First-principles data

| crystal | space group | system | functional | remark | result | measured |
|---|---|---|---|---|---|---|
| trigonal Cu$_2$InO$_4$Sc | P$\bar{3}$m1, no. 164 | Zn$_\text{Cu}$ defect, Zn doping level: 12.5% | PBE | - | lattice constant a 3.297 Å; cell parameter along the c axis 11.66 Å; average bond length at the dopant site (2 nearest neighbors) 1.918 Å; relative change in volume per atom 0.859 % | - |
| B3 aluminum phosphide (110) surface | - | slab thickness = 7.7 Å | PBE | doubtful: it includes the strain energy of another functional's geometry | surface energy γ 0.89 J/m² | - |
| 4H-Si | P63/mmc | - | MACE-MPA-0 (machine-learned potential) | - | V/N 20.5 Å^3/atom | Si (Fd-3m): volume = 20.02 Å³/atom (298 K, diffraction) |
| rhombohedral AlO$_6$PbScSn | R3, no. 146 | - | LDA | - | V/N 11.6 Å^3/atom | - |
| cubic AsSiV$_6$ | Pm$\bar{3}$, no. 200 | Al$_\text{As}$ defect, 1 out of 4 | PBE | - | ΔE$_{sub}$ 1.42 eV | - |
| cubic ClCu$_4$I$_3$ | P$\bar{4}$3m, no. 215 | - | SCAN | doubtful: it includes the strain energy of another functional's geometry | formation energy per atom -0.31 eV atom⁻¹ | - |
| orthorhombic C$_2$Ge$_2$Mg$_2$SSe | Fmm2, no. 42 | - | r2SCAN | - | Se–neighbour distance averaged over the 4 closest atoms 2.515 Å | - |
| rhombohedral CdSeTeZn | R3m, no. 160 | Sb$_\text{Zn}$ defect, 1 out of 7 | r2SCAN | doubtful: the moment doesn't fit the electron count, so bands are partly filled on this k-mesh | total spin magnetic moment of the cell 0.748 μB; largest single-site spin moment (m$_{max}$) 0.194 μB | - |
| CdMnTe2 | P-3m1 | (11-20) surface, 4.1 Å film | PBEsol | - | magnetic moment 1.25 Bohr magnetons per atom | - |
| Ni3IrGe2Si2 | I4mm | - | PBE | - | electronic DOS in a window of about ±0.2 eV centered on the Fermi energy 0.239 states/eV per atom | - |
| monoclinic Li$_4$Mg (100) surface | C2/m, no. 12 | slab thickness = 6.8 Å | PBEsol | - | electronic DOS in a window of about ±0.2 eV centered on the Fermi energy 0.568 states/eV per atom | - |
| Al2AsSb | P-4m2 | (100) surface, 6.4 Å film | revTPSS | - | theoretical electronic band gap 0.00 eV | - |
| Al4PAs3 | Cm | - | PBE | - | B$_0$ 71 GPa | - |
| trigonal Ge$_2$PbSi (11$\bar{2}$0) surface | P3m1, no. 156 | slab thickness = 4.2 Å | r2SCAN+SOC | doubtful | electronic DOS in a window of about ±0.2 eV centered on the Fermi energy 0.280 states/eV per atom | - |
| SmMn2Si2 | I4/mmm | under -3% of biaxial strain in the (001) plane (on the ordered crystal's own axes) | r2SCAN | doubtful | electronic DOS in a window of about ±0.4 eV centered on the Fermi energy 1.038 states/eV per atom; electron spin polarization in an energy window around E$_F$ 33.78 % | - |
| PbCrO4 | P21/c | (001) surface, 10.4 Å film | AM05 | doubtful | E$_{vac}$ − E$_{CBM}$ 5.37 eV | - |
| tetragonal lanthanum copper oxysulfide (100) surface | P4/nmm, no. 129 | slab thickness = 5.9 Å | PBEsol | - | ionization energy 3.65 eV | - |
| BiSbS3 | P21/m | - | PBE+D3(BJ) | - | mean layer spacing 9.106 Å | - |
| beta-molybdenum disilicide | - | Nb$_\text{Mo}$ defect, 1 out of 9 | revTPSS | doubtful: it includes the strain energy of another functional's geometry | ΔE$_{sub}$ -0.12 eV | - |
| monoclinic C$_4$GePbSi$_4$Sn$_2$ | Cm, no. 8 | - | PBEsol | - | electronic DOS in a window of about ±0.4 eV centered on the Fermi energy 0.184 states/eV per atom | - |
| Al5GaAs4Sb2 | P1 | - | PBE | - | electron effective mass 0.08 mₑ | - |
| monoclinic iridium ditelluride (001) surface | C2/m, no. 12 | slab thickness = 9.0 Å | r2SCAN | - | electronic DOS in a window of about ±0.2 eV centered on the Fermi energy 0.277 states/eV per atom | - |
| LiIn | Pm-3m | - | SCAN | - | electronic DOS in a window of about ±0.4 eV centered on the Fermi energy 0.286 states/eV per atom | - |
| orthorhombic lanthanum lutetium oxide | Pnma, no. 62 | Cl$_\text{O}$ defect (4-fold site), Cl doping level: 8.33% | HSE06 | doubtful | total spin magnetic moment of the cell 0.500 μB; largest single-site spin moment (m$_{max}$) 0.070 μB | - |
| EuGe2-type calcium disilicide (11$\bar{2}$0) surface | - | slab thickness = 5.8 Å | PBE | - | electron work function 4.01 eV | - |
| Ge2CO2 | I-4m2 | - | PBE+D3 | - | formation energy per atom -0.61 eV atom⁻¹ | - |
| trigonal CMo$_2$N$_3$Nb$_2$ | P3m1, no. 156 | neutral C$_\text{N}$ defect (site 2 of 3), supercell of 32 atoms | PBEsol | - | electronic DOS in a window of about ±0.4 eV centered on the Fermi energy 0.277 states/eV per atom | - |
| tetragonal GeO$_2$Sn | P4/nmm, no. 129 | neutral Sn$_\text{Ge}$ defect, supercell size: 32 atoms, reference: pure elements | r2SCAN | doubtful: it includes the strain energy of another functional's geometry | formation energy -0.59 eV | - |
| hexagonal zirconium diselenide | P6$_3$/mmc, no. 194 | two-dimensional (2D) nanosheet, thickness 1 layer | PBE+D3(BJ) | - | formation energy per atom -1.09 eV atom⁻¹ | - |
| monoclinic Cd$_3$Se$_4$TeZn$_2$ | Cm, no. 8 | - | PBE | - | direction-averaged hole mass m$_h$ (harmonic mean) 0.163 mₑ; Hill shear modulus 18.05 GPa; aggregate Young's modulus Y (VRH) 47.95 GPa; Hill-averaged Poisson ratio 0.328; v$_L$ (polycrystal) 3.638 km/s | - |
| IrNiSi2 | Pmc21 | (010) surface, 17.9 Å film | PBE | - | electron work function 4.69 eV | - |
| layered hexagonal aluminum nitride (11$\bar{2}$0) surface | - | slab thickness = 6.6 Å | RPBE | - | theoretical smallest direct gap 2.126 eV | AlN (F-43m): smallest direct gap = 5.93 eV (film, spectroscopic ellipsometry) |